Computed values

[HSE06] Li5Nb5O18W [P1, #1]: volume per atom = 11.9 Å³ per atom
[Boltzmann equation in r2SCAN+U] AgLaMn2O9Sr3 [P3, #143]: wave-like tunneling fraction of the lattice thermal conductivity at 300 K from the Boltzmann transport equation with r2SCAN+U = 29.26 %, mean fractional phonon linewidth ⟨Γ/ω⟩ at T = 300 K from r²SCAN+U = 2.7 %
[HSE06] BiHfO4SSb [P2_1/c, #14]: computed direct gap Eg^dir = 2.80 eV
[r2SCAN+U] Cr2P2O7 [C2/c]: ΔHf = -2.33 eV/atom
[r²SCAN] InTe [Pnnm, #58]: crystallographic density Dx = 6.05 g/cc, energy relative to competing phases = 68 meV/atom [experiment: InTe (I4/mcm): density 6.29 g/cm³ (298 K)]
[r²SCAN] Al4F24KNa11 [R3, #146]: ΔHf = -3.39 eV/atom
[HSE06] InLi2N2O2P [Pmn2_1, #31]: computed electronic band gap = 3.66 eV
[r²SCAN] CuAg2Au3 [P4/mmm]: majority-minus-minority spin polarisation of the current = 0.00 %, lowest plasma frequency ωp along any direction = 7.83 eV, maximum plasma frequency over all directions = 8.60 eV, electron mean free path–resistivity product λρ_0 = 9.2 10⁻¹⁶ Ω m², resistivity–mean free path product along the most favorable axis = 8.6 10⁻¹⁶ Ω m², ρλ along the worst axis = 11.0 10⁻¹⁶ Ω m²
[r²SCAN] Sc3SeTe2(01-18) surface [R-3m, #166]: surface energy σ = 0.66 J/m2
[r²SCAN] AlTa3N4 [Pm-3m], (110) surface (remark: perhaps lowered by a distortion): surface energy σ = 0.42 J/m2
[PBEsol] Hf8Li3MgN16Zr4 [I4/mmm, #139]: shear modulus G = 185 GPa, E-modulus = 446 GPa
[r²SCAN] SrRh2B2 [Fddd]: volume per atom = 15.1 Å³ per atom [experiment: volume 15.02 Å³/atom (diffraction)]
[HSEsol] Bi3NaS5 [P-1, #2]: net magnetization = 0.00 Bohr magnetons per atom
[optB86b-vdW] LaSnTe7Y [Amm2, #38]: volume per atom = 31.6 Å³ per atom
[r²SCAN] BiKP2S6(10-1) surface [P2_1, #4]: surface energy σ = 0.15 J/m2
[r²SCAN] Li3MgO5Sb [P-1, #2]: computed electronic band gap = 4.00 eV
[r²SCAN] Ag2As4HgSe12Tl2Zn3(011) surface [P1, #1] (remark: may be polar): surface energy σ = 0.33 J/m2
[Meep, on r2SCAN] AsBa2Sb3 [Pm, #6]: wire-grid polarizer extinction ratio at 365 nm = 24.5 dB, wire-grid polarizer transmittance at 365 nm = 66 %
[r²SCAN] Au9RhY5 [I4, #79]: shear modulus G = 38 GPa, E-modulus = 102 GPa
[r2SCAN+rVV10] Mo2S4Se2W(0001) surface [P3m1, #156]: surface energy σ = 0.13 J/m2
[r2SCAN+U] Mo2NaO4Rb [R-3m, #166]: ΔHf = -1.90 eV/atom
[r²SCAN] NbO6Ta2Y [Ama2, #40]: volume per atom = 12.7 Å³ per atom
[PBEsol] MoSiTc2 [P4/mmm, #123]: net magnetization = 0.00 Bohr magnetons per atom
[perturbation theory (r2SCAN)] Ga6LiSi [R-3m, #166], temperature: 900, bands: hse06, carriers: holes, doping: 19: ε∞ used in AMSET = 20.4
[Boltzmann equation in PET-MAD, on a structure that the potential relaxed and DFT didn't] GeMgO6Te [P312, #149], temperature: 300: direction-averaged lattice thermal conductivity at 300 K from the phonon BTE with a machine-learning interatomic potential = 12.29 W m⁻¹ K⁻¹, lattice thermal conductivity along the most conductive direction at 300 K from the Boltzmann transport equation with a machine-learned potential = 15.02 W m⁻¹ K⁻¹, Boltzmann-transport lattice thermal conductivity κl along the poorest-conducting direction at 300 K from a machine-learned force field = 6.82 W m⁻¹ K⁻¹, ratio of maximum to minimum directional lattice thermal conductivity at 300 K from the Boltzmann transport equation with a machine learning interatomic potential = 2.20, directionally averaged lattice thermal conductivity κL of the isotopically pure crystal at 300 K from the phonon BTE with an ML potential = 12.62 W m⁻¹ K⁻¹, MLIP-BTE average phonon linewidth normalized by frequency at 300 K = 1.23 %
[r²SCAN] luzonite Ga3AlAs4 [P-43m], (310) surface (remark: perhaps lowered by a distortion): surface energy σ = 0.98 J/m2
[HSE06] Ga3HN3Na [P3m1, #156], temperature: 300: c-axis lattice thermal conductivity at 300 K from the Boltzmann transport equation with HSE06 = 6.62 W m⁻¹ K⁻¹
[r2SCAN+U] LiCuO2 [I4/m]: net magnetization = 0.00 Bohr magnetons per atom
[HSE06] CoIr2S3Se [R-3m, #166]: computed direct gap Eg^dir = 1.40 eV
[HSE06] AuCu2Se4V [P3_1, #144]: computed direct gap Eg^dir = 1.72 eV
[r²SCAN] MoTa [Imma, #74]: volume per atom = 16.7 Å³ per atom
[r2SCAN+U] CmVO4 [I4_1/a, #88]: bulk elastic modulus = 145 GPa